First-principles data

- Nb2CSe2 [P-3m1, #164], neutral niobium self-interstitial, 35-site supercell, all Δμ = 0 relative to the elemental phases: rVV10 (remark: doubtful) formation energy 1.56 eV
- Cs3Rb2AuBi2 [R-3m]: r2SCAN meta-GGA lattice constant a 6.437 Å, lattice constant c 30.38 Å
- chalcopyrite CuBS2, cobalt on the boron site, on 1 of 10 sublattice sites: HSE06 hybrid DFT theoretical widest gap near the Fermi level 2.028 eV, theoretical gap between filled and empty levels 0.000 eV, net spin moment of the cell 2 μB, largest spin moment on one atom 2.309 μB [observed: undoped CuBS2 (I-42d): band gap 3.61 eV (powder, UV-Vis diffuse reflectance)]
- intermetallic CoCu6Al(11-20) surface [R-3m, #166], 10.1 Å thick film: r2SCAN meta-GGA net magnetic moment 0.22 μB per atom